DFT results

When rock-salt silver(I) bromide (#225) is calculated with DFT-LDA, the volume is 22.2 Å³ per atom. Experiment gives it a volume of 24.04 Å³/atom (diffraction).
We ran MEAM (force field) on CoAl (cobalt aluminide) (#166) and found that its volume is 13.3 Å³ per atom.
When Zr4CN3 (#10) is calculated with PET-MAD-S 1.6 (machine-learned potential), the volume is 12.3 Å³ per atom.
When Hf2ZrS4Se2 (#8) is calculated with optB88-vdW, the volume is 23.6 Å³ per atom.
When CoAu (P4/mmm) is calculated with SevenNet-0 (machine-learned potential), the volume is 14.8 Å³ per atom.
When LiGaGe (#216) is calculated with optB86b-vdW, the volume is 18.1 Å³ per atom. Experimentally, LiGaGe (P63mc) has a volume of 17.07 Å³/atom (diffraction).
We ran CHGNet 0.3.0 (machine-learned potential) on Y2CuAu (#225) and found that its volume is 22.4 Å³ per atom.
We ran optB88-vdW on NaNCO (#8) and found that its volume is 13.6 Å³ per atom.
When ZnCd4HgS6 (#6) is calculated with MACE-MPA-0+D3(BJ) (machine-learned potential), the volume is 24.3 Å³ per atom.
We ran PW91 on ScInSi2O7 (#5) and found that its volume is 12.1 Å³ per atom.
We ran DFT-LDA on hexagonal close-packed metallic lithium and found that its volume is 19.1 Å³ per atom. Measurements on it find a volume of 21.34 Å³/atom (78 K, diffraction).
When 3R-MoSeS (R3m) is calculated with DFT-LDA, the volume is 17.9 Å³ per atom.